We ran PBEsol on L12 TiPt3 (space group Pm-3m) (+2% uniaxial strain along [111]) and found that its calculated band gap is 0.0 eV.

We ran optB86b-vdW on CoPt2 intermetallic (space group Immm) and found that its volume is 14 Å³/atom.

When zirconium digermanide (ZrGe2) (space group Fddd) (same cell size and shape as TaGe2) is calculated with HSE06, the calculated band gap is 0.0 eV. In experiments on unstrained ZrGe2 (oC12 (ZrSi2), Cmcm), the band gap is 0 eV (a metal, no gap).

We ran r²SCAN on tantalum tungsten nitride (Ta3WN4) (space group P-6m2) and found that its volume is 11 Å³/atom.

When cesium hexafluoroaurate(V) (CsAuF6) (space group R-3) (-1% equibiaxial strain in (10-10)) is calculated with PBEsol, the energy relative to the unstrained cell is 0.308 meV/atom and the mean in-plane stress, positive in tension is -0.244 GPa.

We ran HISS on tellurium(IV) oxide (TeO2) (space group C2) (+3% equibiaxial strain in (100)) and found that its calculated smallest direct gap is 4.898 eV. In experiments on unstrained TeO2 (alpha-TeO2 (paratellurite), P41212), the smallest direct gap is 3.79 eV (powder, diffuse reflectance spectroscopy).

When zinc molybdenum nitride (ZnMoN2) (space group P63/mmc) (+0.5% equibiaxial strain in (0001)) is calculated with LDA, the volume is 10 Å³/atom.

We ran TPSSh on Zn2Sn2S3Se (space group R3m) and found that its calculated band gap is 0.5 eV.

When silver bismuth antimonide (Ag6BiSb) (space group Pmm2) is calculated with HSE06, the volume is 20 Å³/atom.

We ran HSE06 on tantalum vanadium iridium oxide (TaVIr2O8) (space group Immm) (+0.5% equibiaxial strain in (001)) and found that its density of states within about 0.4 eV of the Fermi level is 0.118 states/eV per atom, its largest spin moment on one atom is 1.092 μB, its energy relative to the unstrained cell is 1.224 meV/atom and its mean in-plane stress, positive in tension is 3.608 GPa.

When Ga7P2As4Sb (space group R3m) is calculated with PET-OMAD-S (machine-learned potential), the shear modulus (Hill average) is 35.91 GPa, the Young's modulus (Hill average) is 90.85 GPa, the elastic constant C11 is 118.0 GPa, the elastic constant C12 is 40.92 GPa, the elastic constant C13 is 32.98 GPa and the elastic constant C33 is 130.3 GPa.

We ran rVV10 on Nb4Se3S5 (space group Cm) and found that its density of states within about 0.4 eV of the Fermi level is 0.559 states/eV per atom.

We ran HSE06 on anti-rutile dititanium nitride and found that its density of states within about 0.4 eV of the Fermi level is 0.347 states/eV per atom and its highest zone-centre vibration of the computed cell is 660.3 cm⁻¹.

We ran LDA on CaFe2Al3 intermetallic (space group P4/mmm) (remark: doubtful: it relaxed to a cell whose proportions differ from the given one's by over 8%) and found that its calculated band gap is 0.0 eV.

We ran r²SCAN on gadolinium copper manganese germanide (GdCuMnGe2) (space group I-4m2) (-3.6% equibiaxial strain in (100)) and found that its calculated band gap is 0.0 eV.

When CaMgZn2Al intermetallic (space group I-4m2) (-0.75% equibiaxial strain in (001)) is calculated with r2SCAN+D3(BJ)-ATM, the density of states within about 0.2 eV of the Fermi level is 0.461 states/eV per atom, the energy relative to the unstrained cell is 0.648 meV/atom and the mean in-plane stress, positive in tension is -0.713 GPa.

When Cd4LaY intermetallic (space group F-43m) is calculated with HSE03, the lowest optical phonon at the zone centre (negative if imaginary) is 59.33 cm⁻¹.

When lead cadmium tin telluride (Pb4CdSnTe6) (space group P-3m1) is calculated with PET-MAD-S 1.6 (machine-learned potential), the bulk modulus is 40 GPa.

When In5PAs4 (space group I-4m2) (-1.2% biaxial strain in the (001) plane) is calculated with SOGGA11, the energy relative to the unstrained cell is 1.521 meV/atom and the mean in-plane stress, positive in tension is -0.716 GPa.

We ran PBEsol on InGa3P3Sb (space group Pm) and found that its volume is 23 Å³/atom.

We ran PBEsol+U on francium molybdenum copper iodide (Fr2MoCuI6) (space group Fm-3m) (remark: not the ground state) and found that its largest spin moment on one atom is 2.380 μB.

When La6SbAs2Te3 (space group C2/m) is calculated with SCAN, the density of states within about 0.4 eV of the Fermi level is 0.434 states/eV per atom.

When Ag3Tl2BiO6 (space group C2/m) (+1.6% biaxial strain in the (100) plane, other dimensions held) is calculated with HSE06, the calculated band gap is 2.0 eV.

When corundum-type gallia is calculated with r²SCAN, the lowest optical phonon at the zone centre (negative if imaginary) is 159.1 cm⁻¹, the mean lattice thermal conductivity at 300 K is 15.48 W/(m K), the lattice thermal conductivity across the c axis at 300 K is 14.45 W/(m K), the lattice thermal conductivity along the c axis at 300 K is 17.54 W/(m K) and the mean lattice thermal conductivity at 300 K with a single isotope of each element is 15.61 W/(m K). In the lab, Ga2O3 (β, C2/m) shows a thermal conductivity of 21 W/(m K) and a thermal conductivity of 0.2 W/(cm K).